{"compound": "monoclinic Na₂CdSnS₄", "space_group": "C2, monoclinic", "system": "on the r2SCAN+rVV10 structure", "method": "QSGW with the vertex", "calculated smallest direct gap [eV]": 3.78}
{"compound": "orthorhombic GdAlO₃", "method": "DFT-PBE", "lattice constant a [angstrom]": 5.373, "b [angstrom]": 7.509, "cell length c [angstrom]": 5.281, "measured": "a = 5.305, b = 7.449, c = 5.254 Å (295 K, diffraction, on the paper's own axes)"}
{"compound": "vacancy-ordered double perovskite Rb₂SnBr₆", "system": "on the r2SCAN+rVV10 structure", "method": "mBJ", "calculated band gap [eV]": 2.31}
{"compound": "triclinic LiSrAl₃N₄", "space_group": "P-1, triclinic", "system": "on the r2SCAN structure", "method": "G0W0 from HSE06", "calculated band gap [eV]": 5.08, "measured": "optical gap = 4.7 eV"}
{"compound": "BaCuSF", "space_group": "P4/nmm", "method": "DFT-PBE", "enthalpy of formation [eV atom⁻¹]": -2.06}
{"compound": "orthorhombic CrOCl", "space_group": "Pmmn, orthorhombic", "method": "DFT-HSE06", "spin magnetic moment of Cr [μB]": 2.48}
{"compound": "K3Ta2AsS11", "space_group": "Cc", "method": "rev-vdW-DF2", "lattice constant a [angstrom]": 14.322, "b [angstrom]": 12.410, "cell length c [angstrom]": 9.463, "angle β between lattice vectors a and c [degrees]": 100.14}
{"compound": "tetragonal Mo₂N", "method": "r2SCANh", "c33 [GPa]": 428, "c44 [GPa]": 49.9, "c66 [GPa]": 170}
{"compound": "pyrite-type MnSe₂", "space_group": "Pa-3, cubic", "method": "revTPSS", "lattice constant a [angstrom]": 6.303, "measured": "a = 6.42 Å (pyrite)"}
{"compound": "alpha-BiFeO₃", "method": "AM05, Reuss's bound, as under hydrostatic pressure", "bulk modulus K [GPa]": 100, "measured": "bulk modulus = 100 GPa (powder, synchrotron XRD in a diamond anvil cell at room temperature)"}
{"compound": "cubic NdB₆", "space_group": "Pm-3m, cubic", "method": "r2SCAN+D4", "c33 [GPa]": 494, "c44 [GPa]": 75.9, "c66 [GPa]": 75.9, "measured": "C44 = 59 GPa (single crystal, 200 K, ultrasonic)"}
{"compound": "CsCl-type YAu", "method": "DFT (LDA)", "lattice constant a [angstrom]": 3.515, "measured": "a = 3.559 Å (CsCl type, 298 K)"}
{"compound": "tetragonal TmNi₂B₂C", "space_group": "I4/mmm, tetragonal", "method": "r2SCAN+D3", "remark": "4f moments left out", "magnetization M [μB per atom]": 0.00}
{"compound": "CaO", "method": "PET-MAD (a learned potential that was trained on r2SCAN), at its own relaxed structure and not DFT's", "enthalpy of formation [eV atom⁻¹]": -3.22, "measured": "formation enthalpy = -634.9 kJ/mol (cubic, 298 K)"}
{"compound": "tetragonal Ba₂Cu₃O₄Cl₂", "space_group": "I4/mmm, tetragonal", "method": "r2SCANh", "Debye temperature θ_D [K]": 303}
{"compound": "cubic CrN", "method": "r2SCAN+rVV10", "spin magnetic moment of Cr [μB]": 2.31, "measured": "ordered moment = 2.4 μB (for Cr, in the orthorhombic phase below the Néel point, by neutron diffraction)"}